Calculated properties

Formula, Symmetry, System, Method, Atomic volume [Å³ per atom], lab value
Co6NiTa2Ti2, P3m1, -, MACE-MPA-0 (machine-learned potential), 13.0, -
holmium digallide (HoGa2), Fd-3m, -, MACE-MPA-0 (machine-learned potential), 19.5, HoGa2 (P6/mmm): volume 20.51 Å³/atom (diffraction)
Li7NbO6, R3, "biaxial ε∥ = +2%, (11-20) plane", DFT (PBEsol), 9.4, -
YPd2Sn2, P4/nmm, -, DFT (PBEsol), 21.1, -
Mg2HfZrIr2Ga2, P-4m2, -, DFT (PBEsol), 16.8, -
ZrP2O6F2, P-3m1, -, DFT (LDA), 13.2, -
C22H24S2, P-1, P = 1.5 GPa, rVV10, 8.3, "C22H24S2 (P-1) at ambient pressure: volume 9.79 Å³/atom (300 K, diffraction)"
C8H12N4, P-1, P = 0.5 GPa, r2SCAN+D3(BJ), 8.9, "C8H12N4 (P-1) at ambient pressure: volume 9.86 Å³/atom (183 K, diffraction)"
C2H12Ga2N2, P21/c, P = 0.5 GPa, HSE06+D3, 9.2, -
Y2ZrP3, P-3m1, -, mBEEF, 21.2, -
ordered BaSi0.25Ge0.75, Cm, uniaxial strain ∥ [010]: +1.6%, DFT (r2SCAN), 33.1, -
TaNi6As, P4/mmm, -, MACE-MPA-0 (machine-learned potential), 12.1, -
WTeO6, Cmmm, -, PET-OMat-S (machine-learned potential), 15.2, -
ZrMoSi2C4, P3m1, "P3m1 site ordering, fraction of unlike pairs = 40%", DFT (r2SCAN), 12.5, -
GdMnSi, P4/nmm, "biaxial ε∥ = +1%, (100) plane", DFT (PBEsol), 18.1, -
LaAg5Se4, C2/m, "biaxial ε∥ = -0.8%, (100) plane", DFT (PBEsol), 23.1, -
WRh3, P63/mmc, -, vdW-DF-cx, 14.0, volume 14.00 Å³/atom (diffraction)
Au2InPd7Sn2, Cm, at 20 GPa, DFT (PBEsol), 14.8, -
SrGe2P2, R-3m, uniaxial strain ∥ [0001]: -1.5%, r2SCAN+rVV10, 21.6, -
HfZrCoSi2, C2/m, -, PET-OMat-S (machine-learned potential), 15.8, -
gallium(III) sulfide (Ga2S3), Cm, uniaxial strain ∥ [001]: -0.8%, DFT (r2SCAN), 24.0, "unstrained Ga2S3 (Cc): volume 21.34 Å³/atom (294 K, diffraction)"
AuGe4, Ccce, "biaxial ε∥ = +2.4%, (010) plane", hybrid DFT (HSE06), 19.3, -
Fe3CoPtNi5, Pm, -, DFT (r2SCAN), 11.5, -
TaReGe, P-62m, -, DFT (r2SCAN), 15.4, -